Simulation summary

Task: estimate the PBE0 result for Cs$_{2}$TiF$_{6}$ (P$\bar{3}$m1, #164).
Answer: calculated lowest direct bandgap 7.951 eV

Q: What does DFT (PBEsol) give for Mg4TeSSe2 (Pm)?
A: The mean atomic volume is 26.7 Å³/atom.

Task: estimate the PBE+D3(BJ) result for BiTaTe4 (P-6m2).
Answer: formation energy from the elements -0.09 eV/atom

Q: What does DFT (PBE) give for AlH$_{3}$ (R$\bar{3}$c, #167)?
A: The mass per unit volume is 1.443 g/cc, the average nearest-neighbor distance is 1.724 angstrom, the a-axis length is 4.494 angstrom, the c is 11.85 angstrom and the mean distance between the hydrogen site and the 2 closest atoms is 1.724 angstrom.
In experiments on it, the density is 1.42 g/cm³ and a = 4.449, c = 11.804 Å (α).

Task: estimate the PET-OMAD-S (machine-learned potential) result for NbSiC2 (Pm).
Answer: minimum optical phonon frequency ω$_{min}$ at the Γ point (imaginary modes negative) 70.98 cm^-1

Task: estimate the DFT (PBE) result for Ga5AlP4As2 (P3m1) (+1.6% uniaxial strain along [11-20], other dimensions held).
Answer: hole conductivity effective mass (directional harmonic mean) 0.160 m0, energy difference ΔE with respect to the unstrained lattice 2.088 meV/atom and uniaxial normal stress (compression negative) 1.970 GPa

Task: estimate the PBE+U result for SrPbCrNbO$_{6}$ (F$\bar{4}$3m, #216).
Answer: largest single-site spin moment (m$_{max}$) 2.619 Bohr magnetons

Task: estimate the EAM (force field) result for NiCu$_{2}$Al (Cmmm, #65) (remark: doubtful: it relaxed to a cell whose proportions differ from the given one's by over 8%; without LO-TO splitting).
Answer: highest phonon wavenumber at q = 0 (without LO–TO splitting) 324 cm^-1

Task: estimate the DFT (PBE) result for WMoRhCo (Pmmm, #47) (at 7.5 GPa).
Answer: a-axis length 3.812 angstrom, unit cell dimension b 3.786 angstrom, c 3.777 angstrom, mass per unit volume 13.45 g/cc, average nearest-neighbor distance 2.674 angstrom and mean distance between the tungsten site and the 12 closest atoms 2.681 angstrom

Task: estimate the PET-OMat-S (machine-learned potential) result for WTi$_{3}$O$_{8}$ (C2/m, #12) (+1% biaxial strain in the (001) plane).
Answer: mean atomic volume 11.2 Å³/atom

Q: What does GFN1-xTB (tight binding) give for ordered Ge$_{0.25}$Si$_{0.75}$ (Pmm2, #25) (at 4 GPa)?
A: The calculated lowest direct bandgap is 0.336 eV.

Task: estimate the HSE06@PBE result for Mo4Se3Te5 (Pm) (-3% biaxial strain in the (001) plane, other dimensions held).
Answer: calculated bandgap energy 1.10 eV

Task: estimate the DFT-LDA result for Y2GeSiO7 (Cm) (-1.5% uniaxial strain along [001]) (remark: doubtful).
Answer: hole conductivity effective mass (directional harmonic mean) 2.460 m0

Q: What does PBE+U give for BaGdGe (Pnma, #62)?
A: The largest single-site spin moment (m$_{max}$) is 7.110 Bohr magnetons.

Task: estimate the DFT-LDA result for cubic CsPbBr$_{3}$ (Pm$\bar{3}$m, #221) (+1.5% biaxial strain in the (001) plane) (remark: doubtful).
Answer: energy difference ΔE with respect to the unstrained lattice 3.274 meV/atom

Task: estimate the DFT (PBEsol) result for MnB$_{2}$VO$_{6}$ (R$\bar{3}$, #148).
Answer: mean atomic volume 8.9 Å³/atom

Task: estimate the DFT (PBEsol) result for Mg$_{3}$SeTe$_{2}$ (Imm2, #44) (+3% uniaxial strain along [100]).
Answer: minimum optical phonon frequency ω$_{min}$ at the Γ point (imaginary modes negative) 51.99 cm^-1 and orientationally averaged electronic relative permittivity ε$_{r}$,∞ 5.407

Q: What does PBEsol+D3(BJ) give for ordered Mg$_{0.75}$Zn$_{0.25}$O (Cmmm, #65) (-3% biaxial strain in the (001) plane)?
A: The mean atomic volume is 8.9 Å³/atom.

Task: estimate the r2SCAN meta-GGA result for Pb$_{3}$HgS$_{4}$ (R$\bar{3}$m, #166) (remark: doubtful: it includes the strain energy of another functional's geometry).
Answer: formation energy from the elements -0.50 eV/atom

Q: What does DFT (PBE) give for Y$_{6}$TaNbO$_{14}$ (C2/m, #12) (-1.5% biaxial strain in the (010) plane)?
A: The hole conductivity effective mass (directional harmonic mean) is 1.808 m0, the energy difference ΔE with respect to the unstrained lattice is 6.299 meV/atom and the mean biaxial stress (tension positive) is -4.878 GPa.

Task: estimate the r2SCAN meta-GGA result for TiSiN$_{2}$O (P2$_{1}$, #4) (remark: doubtful).
Answer: m$_{e}$* 4.09 m0

Q: What does r2SCAN meta-GGA give for In$_{6}$N$_{5}$P (P3m1, #156) (+1.6% biaxial strain in the (0001) plane)?
A: The lattice strain perpendicular to the (0001) planes is -1.227 %.

Task: estimate the GFN1-xTB (tight binding) result for Al$_{2}$GaP$_{3}$ (Cc, #9).
Answer: energy relative to the Imm2 ordering -0.221 meV/atom

Q: What does MS2 give for Hf3Si3N8 (P31c) (on the lattice of Ge3Si3N8)?
A: The calculated lowest direct bandgap is 3.304 eV.

Task: estimate the DFT (PBEsol) result for HfPbSiGeO8 (Imm2).
Answer: formation energy from the elements -2.15 eV/atom

Task: estimate the DFT (PBE) result for ordered Ga$_{0.5}$Al$_{0.5}$ (Pm$\bar{3}$m, #221).
Answer: mean atomic volume 17.9 Å³/atom

Task: estimate the DFT (PBEsol) result for MnP (Pnma, #62) (remark: doubtful: the cells may be in different spin or electronic states, so their differences needn't come from the stated change).
Answer: mass per unit volume 6.443 g/cc, average nearest-neighbor distance 2.238 angstrom, a-axis length 5.248 angstrom, unit cell dimension b 2.900 angstrom, c 5.820 angstrom and mean distance between the manganese site and the 6 closest atoms 2.283 angstrom
Measurements on it find a density of 5.706 g/cm³ (X-ray) and a = 5.26, b = 3.173, c = 5.916 Å (diffraction, on the paper's own axes).

Q: What does PET-OMAD-S (machine-learned potential) give for RuVO$_{4}$ (P2$_{1}$/c, #14) (+1% biaxial strain in the (001) plane)?
A: The mean atomic volume is 9.2 Å³/atom.

Task: estimate the DFT (PBE) result for ScAlO$_{3}$ (R3c, #161).
Answer: Debye temperature (elastic) 764.5 K

Q: What does DFT (PBE) give for ZnSnO$_{3}$ (P2/c, #13)?
A: The formation energy from the elements is -1.35 eV/atom.

Q: What does SevenNet-l3i5 (machine-learned potential) give for CdGa$_{2}$GeN$_{4}$ (I$\bar{4}$, #82)?
A: The minimum optical phonon frequency ω$_{min}$ at the Γ point (imaginary modes negative) is 138.3 cm^-1.

Q: What does DFT (PBEsol) give for a nanosheet of GeSSe (-1% biaxial strain in its plane) (remark: doubtful: the k-mesh, or the interpolation on it, may be too coarse)?
A: The minimum optical phonon frequency ω$_{min}$ at the Γ point (imaginary modes negative) is 87.95 cm^-1.